{"formula": "Ni3ZnC", "sg": "Pm-3m", "case": "+0.8% biaxial strain in the (001) plane", "xc": "r2SCAN", "lowest optical-branch frequency at the BZ center (negative for an imaginary mode) [cm⁻¹]": 144.6}
{"formula": "YZrAs2", "sg": "C2/m, No. 12", "xc": "HSE12", "average volume per atom [Å³ per atom]": 21.9}
{"formula": "ScBN2", "sg": "P2/m, No. 10", "xc": "r2SCAN", "density of electronic states g(E) within roughly 0.4 eV on either side of the Fermi level [states/eV per atom]": 0.109}
{"formula": "CuO", "sg": "P42/mmc", "case": "+3% biaxial strain in the (100) plane", "xc": "r2SCAN+rVV10", "calculated E_gap [eV]": 0.00}
{"formula": "In4BNP4", "sg": "R3m, No. 160", "case": "keeping the Ga4BNP4 lattice", "xc": "PET-OMAD-S (machine-learned potential)", "remark": "without LO-TO splitting", "highest phonon wavenumber at q = 0 (without LO–TO splitting) [cm⁻¹]": 829}
{"formula": "rock-salt HfN", "case": "uniaxially strained by +1.2% along [111]", "experimental value": "unstrained HfN (Fm-3m): volume = 11.53 Å³/atom (diffraction)", "xc": "r2SCAN", "average volume per atom [Å³ per atom]": 11.6}
{"formula": "ordered Mg0.25Zn0.75Se", "sg": "Pm, No. 6", "xc": "PBEsol", "electron effective mass [m₀]": 0.11}
{"formula": "Ba2LaBiO6", "sg": "C2/m", "case": "-1.5% uniaxial strain along [010]", "xc": "r2SCAN", "remark": "without LO-TO splitting", "highest phonon wavenumber at q = 0 (without LO–TO splitting) [cm⁻¹]": 653}
{"formula": "VCuAu2", "sg": "I-4m2, No. 119", "xc": "PBEsol", "remark": "not the ground state", "polycrystalline longitudinal sound velocity [km s⁻¹]": 4.053, "polycrystalline shear wave velocity [km s⁻¹]": 1.885, "θD from elastic constants [K]": 256.8}
{"formula": "SrNiRuGe2", "sg": "I-4m2", "xc": "PBEsol", "lowest optical-branch frequency at the BZ center (negative for an imaginary mode) [cm⁻¹]": 133.1}
{"formula": "Mo5Ru", "sg": "P4/mmm, No. 123", "case": "keeping the Ta5Ru lattice", "xc": "r2SCAN", "density of electronic states g(E) within roughly 0.2 eV on either side of the Fermi level [states/eV per atom]": 1.056, "isotropically averaged Drude plasma energy [eV]": 4.720, "in-plane Drude plasma frequency [eV]": 4.940, "c-axis Drude plasma frequency [eV]": 4.245, "direction-averaged ρλ [10⁻¹⁶ Ω m²]": 9.099, "ρ0λ within the basal plane [10⁻¹⁶ Ω m²]": 8.025}
{"formula": "Zr2SnPtS8", "sg": "P3m1, No. 156", "case": "keeping the Ti2SnPtS8 lattice", "xc": "rVV10", "remark": "without LO-TO splitting", "highest phonon wavenumber at q = 0 (without LO–TO splitting) [cm⁻¹]": 363}
{"formula": "K2CaCdBiSb", "sg": "I212121", "xc": "PBEsol", "electron effective mass [m₀]": 0.08}
{"formula": "In2AlSbAs2", "sg": "P3m1", "xc": "r2SCAN", "lowest optical-branch frequency at the BZ center (negative for an imaginary mode) [cm⁻¹]": 34.87, "average lattice thermal conductivity at 300 K [W/(m K)]": 11.54, "lattice thermal conductivity perpendicular to the c axis at 300 K [W/(m K)]": 12.88, "directionally averaged lattice thermal conductivity at 300 K without isotope scattering [W/(m K)]": 11.57}
{"formula": "wurtzite MgSe", "sg": "P63mc", "experimental value": "MgSe (zinc blende, F-43m): band gap = 4.05 eV (300 K)", "xc": "HSE06", "calculated E_gap [eV]": 3.65}
{"formula": "ZrMo3CN", "sg": "Imm2, No. 44", "xc": "SevenNet-0 (machine-learned potential)", "B0 [GPa]": 253}